Formula, Space group, System, expt., Functional, Result
Al1 N3 Sc2, Immm, (001) in-plane biaxial strain of -1.5%, -, r2SCAN meta-GGA, cell parameter a 3.025 Å; lattice parameter b 4.379 Å; length of lattice vector c 9.270 Å; density ρ 4.297 g/cm³; mean nearest-neighbour distance 2.119 Å; shortest N nearest-neighbour distance 2.082 Å
Mg1 O5 Zn4, R3m, (0001) in-plane biaxial strain of +4.5%, -, DFT (PBE), cell parameter a 3.419 Å; length of lattice vector c 38.68 Å; density ρ 4.653 g/cm³; mean nearest-neighbour distance 2.012 Å; shortest Mg nearest-neighbour distance 2.002 Å; longest center-to-vertex distance in the Mg coordination polyhedron 2.046 Å
Cu3Au-type MnNi3, -, -, a = 3.59 Å (295 K), DFT (PBE), cell parameter a 3.566 Å; density ρ 8.461 g/cm³; mean nearest-neighbour distance 2.521 Å
Cl3 I3 Rb2 Sn2, Pmmm, P = 1 GPa, -, DFT (PBE), cell parameter a 5.444 Å; lattice parameter b 5.941 Å; length of lattice vector c 12.43 Å; density ρ 3.698 g/cm³; mean nearest-neighbour distance 3.082 Å; shortest Rb nearest-neighbour distance 3.911 Å
Al1 As2 In4 P3, R3m, -, -, DFT (PBE), cell parameter a 4.213 Å; length of lattice vector c 51.59 Å; density ρ 4.579 g/cm³; mean nearest-neighbour distance 2.539 Å; shortest P nearest-neighbour distance 2.376 Å; longest center-to-vertex distance in the P coordination polyhedron 2.582 Å
Br2 N2 V1 Y1, R3m, P = 1.5 GPa, -, PBE+D3(BJ), cell parameter a 3.599 Å; length of lattice vector c 27.87 Å; density ρ 5.221 g/cm³; mean nearest-neighbour distance 2.242 Å; shortest Y nearest-neighbour distance 2.204 Å; longest center-to-vertex distance in the Y coordination polyhedron 2.338 Å
As2 Ga5 P3, R3m, [0001] axis strained uniaxially by -1%, -, DFT (PBEsol), cell parameter a 3.914 Å; length of lattice vector c 47.37 Å; density ρ 4.687 g/cm³; mean nearest-neighbour distance 2.367 Å; shortest P nearest-neighbour distance 2.341 Å; longest center-to-vertex distance in the P coordination polyhedron 2.378 Å
Cd2Hg2S3Se, P3m1, -, -, DFT (PBEsol), cell parameter a 4.192 Å; length of lattice vector c 13.68 Å; density ρ 6.393 g/cm³; mean nearest-neighbour distance 2.552 Å